First-principles data

Sc3InTe6 (R3m) | rev-vdW-DF2 | formation energy -0.94 eV/atom
Pd1 Ru1 Si4 (R-3m) | RPA@r2SCAN | formation energy -0.18 eV/atom
NbO (P-6m2) | HSE06 hybrid DFT (remark: doubtful: it includes the strain energy of another functional's geometry) | formation energy -1.54 eV/atom; vs measured: NbO (Pm-3m): formation enthalpy -405.8 kJ/mol (298 K)
Cu5 Mn1 (Amm2) | PET-OMat-S (machine-learned potential) (remark: not the ground state) | formation energy 0.08 eV/atom
As1 Ir1 Zr1 (P-43m) | PET-OMat-S (machine-learned potential) | formation energy -0.60 eV/atom
Cd1 Mg3 O4 (Pmmm) | r2SCAN meta-GGA | formation energy -2.50 eV/atom
Li1 Lu1 Ni1 Sn1 (F-43m) | r2SCAN meta-GGA | formation energy -0.61 eV/atom
Al2 Ba1 O6 Ti1 (R3), 67% unlike-species pairs, R3 ordering | MACE-MPA-0 (machine-learned potential) | formation energy -3.13 eV/atom
Mg5SnSe4Te2 (Pmm2) | DFT-LDA (remark: doubtful: it includes the strain energy of another functional's geometry) | formation energy -0.80 eV/atom
S6 Te4 Ti5 (P3m1) | DFT-LDA (remark: doubtful: it includes the strain energy of another functional's geometry) | formation energy -1.29 eV/atom
H1 In1 Na1 Sb1 (P6$_{3}$mc) | AM05 (remark: doubtful: it includes the strain energy of another functional's geometry) | formation energy -0.18 eV/atom
Au1 Br6 Ta1 (R-3) | r2SCAN meta-GGA | formation energy -0.88 eV/atom
Pb4 S1 Se2 Te1 (I-42m) | LAK (remark: doubtful: it includes the strain energy of another functional's geometry) | formation energy -0.47 eV/atom
Cu4 Ni1 (I4/mmm) | r2SCAN meta-GGA | formation energy 0.02 eV/atom
C3 Hf3 N1 Zr1 (Amm2) | LAK (remark: doubtful: it includes the strain energy of another functional's geometry) | formation energy -1.30 eV/atom
As5 P3 (P1), 42% unlike-species pairs, P1 ordering | r2SCAN+D3(BJ) | formation energy 0.03 eV/atom
Cu1 La2 Zn2 (C2/m) | PET-OMat-S (machine-learned potential) | formation energy -0.28 eV/atom
As1 Bi1 Mg6 Pd8 (P2/m) | PET-OMAD-S (machine-learned potential) | formation energy -0.60 eV/atom
cubic perovskite CsCdF3 | PBEsol+D3(BJ) | formation energy -2.48 eV/atom
C2 Mn1 Mo3 Sn2 (P3m1) | DFT (PBEsol) | formation energy -0.06 eV/atom
NaInP (P-1) | optB88-vdW (remark: doubtful: it includes the strain energy of another functional's geometry) | formation energy -0.34 eV/atom
C1 Cr2 Pt1 W1 (P4/mmm) | SCAN (remark: doubtful: it includes the strain energy of another functional's geometry) | formation energy -0.16 eV/atom
PbCd5S4Se2 (P3m1) | PET-OMat-S (machine-learned potential) | formation energy -0.58 eV/atom
As3 Ge1 Ti2 (P-4m2) | DFT (PBEsol) | formation energy -0.66 eV/atom
C1 N5 O2 Rb1 (Cc) | DFT-LDA (remark: doubtful: it includes the strain energy of another functional's geometry) | formation energy -0.55 eV/atom
VPtGa (P63/mmc) | PET-OMat-S (machine-learned potential) (remark: not the ground state) | formation energy -0.48 eV/atom
Co1 Ge1 Mn1 Pt1 (F-43m) | DFT-LDA | formation energy -0.07 eV/atom
Co2 Pd1 Se4 (P-1), P-1-ordered | HSE06 hybrid DFT (remark: doubtful: it includes the strain energy of another functional's geometry) | formation energy -0.24 eV/atom
Ba1 Ge1 Hg1 Sr1 (P-43m) | SevenNet-l3i5 (machine-learned potential) | formation energy -0.53 eV/atom
Al6 Cu1 Ir1 (P-6m2) | LAK (remark: doubtful: it includes the strain energy of another functional's geometry) | formation energy -0.32 eV/atom
Mo1 S5 Se1 Ta2 (Cm) | DFT-LDA (remark: doubtful: it includes the strain energy of another functional's geometry) | formation energy -1.19 eV/atom
B2 CuTi (Pm-3m) | MACE-MPA-0 (machine-learned potential) | formation energy -0.05 eV/atom; vs measured: CuTi (P4/nmm): formation enthalpy -0.0995 eV/atom (powder, high-temperature calorimetry)